DFT results

melilite-type Ca2MgSi2O7
functional: r2SCANh
stiffness matrix element C33: 167 GPa
stiffness matrix element C44: 29.1 GPa
stiffness matrix element C66: 64.8 GPa
experiment: C33 = 151 GPa (295 K, piezoelectric resonance), C44 = 30 GPa (295 K, piezoelectric resonance), C66 = 54 GPa (295 K, piezoelectric resonance)

chalcopyrite ZnSnP2
functional: revPBE
stiffness matrix element C33: 96.6 GPa
stiffness matrix element C44: 49.2 GPa
stiffness matrix element C66: 48.9 GPa

scheelite CaWO4
functional: BEEF-vdW
stiffness matrix element C33: 106 GPa
stiffness matrix element C44: 28.6 GPa
stiffness matrix element C66: 35.2 GPa
experiment: C33 = 128 GPa (single crystal, 293 K), C44 = 34 GPa (single crystal, 293 K), C66 = 40.7 GPa (scheelite, single crystal, 298 K)

CrOCl (Pmmn)
functional: r2SCAN
stiffness matrix element C33: 15.8 GPa
stiffness matrix element C44: 5.9 GPa
stiffness matrix element C66: 59.4 GPa